Simulation summary

formula, space group, system, method, remark, volume [Å³ per atom], experiment
Co2IrSi5Ti, "P3m1, no. 156", "(0001) biaxial strain, ε = +1%", SevenNet-0 (machine-learned potential), -, 14.3, -
Cs2MgSi, "Cmcm, no. 63", -, PBEsol, -, 40.2, -
h-ZrRuP, P-62m, +0.5% biaxial strain in the (11-20) plane, r2SCAN, -, 15.3, -
CoMnNi2, "Pmmm, no. 47", -, PBEsol, -, 10.7, -
Mo2ReS8V, "Imm2, no. 44", "(010) biaxial strain, ε = -2.4%", r2SCAN+D3(BJ), -, 16.8, -
Al8Co, "I4/mmm, no. 139", -, PET-OMat-S (machine-learned potential), -, 15.2, -
ordered Hg0.8Zn0.2Se, "R-3m, no. 166", -, SevenNet-l3i5 (machine-learned potential), -, 23.5, -
CCr2Mo, "Cmcm, no. 63", uniaxial strain ε = -1.5% along [100], PBEsol, -, 10.3, -
TiSn3S4Te4, C2, -, MACE-MPA-0 (machine-learned potential), -, 28.1, -
ordered Sc2In0.5Al0.25Ga0.25, "Imm2, no. 44", "(100) biaxial strain, ε = +3%", PBEsol, -, 22.1, -
HfPd4Sn3, "R-3m, no. 166", -, WC, -, 18.2, -
tetragonal dimolybdenum nitride, -, -, MACE-MPA-0 (machine-learned potential), -, 12.3, volume = 11.76 Å³/atom (diffraction)
Ga4Ir2Sc, "R-3m, no. 166", -, HSE12s, -, 16.0, -
SbAlO3, R3m, -, HSE06, -, 11.4, -
InSr, "Cmcm, no. 63", -, MS1, -, 35.6, -
AsC2Hf4S, "P-6m2, no. 187", uniaxial strain ε = +0.5% along [0001], r2SCAN, -, 15.3, -
BrGeP, "P63mc, no. 186", pressurized to 2 GPa, r2SCAN+D3(BJ), -, 21.9, -
B2MoV, "Cc, no. 9", -, PET-OMat-S (machine-learned potential), -, 9.8, -
Cu2NbSn4Zr, "Cm, no. 8", pressurized to 8 GPa, PET-OMAD-S (machine-learned potential), -, 17.6, -
Ca4Cu8SiGeAs6, I-42m, -, r2SCAN, -, 17.3, -
RhV7, "I4/mmm, no. 139", -, PBEsol, -, 12.9, -
iron tetrafluoride (FeF4), "I-42m, no. 121", -, r2SCAN+rVV10, -, 12.4, -
IrY3, "Cmcm, no. 63", pressurized to 4 GPa, PET-MAD-S 1.6 (machine-learned potential), -, 25.4, -
Ag2HgSSe3Sn, "Cm, no. 8", -, r2SCAN, -, 27.2, -
AgCu2In2Ni, "P3m1, no. 156", -, WC, -, 15.3, -
Cl4I2Na2Sn, "I4/mmm, no. 139", -, r2SCAN, -, 31.2, -
Co3Nb4Ni, "Amm2, no. 38", -, HSE06, -, 13.9, -
rocksalt scandium phosphide, -, -, MS-B86bl, -, 19.1, volume = 18.74 Å³/atom (diffraction)
Fe7Mn3, "P3m1, no. 156", -, vdW-DF2, "doubtful: the cells may be in different spin or electronic states, so their differences needn't come from the stated change", 11.0, -
GaNi2Pt, "I-4m2, no. 119", pressurized to 2.5 GPa, MACE-MPA-0 (machine-learned potential), -, 12.6, -
Fe7Ni2Rh, "P3m1, no. 156", -, PET-OMat-S (machine-learned potential), -, 11.0, -
hafnium sesquioxide (Hf2O3), "C2/m, no. 12", -, HSE06, -, 12.9, -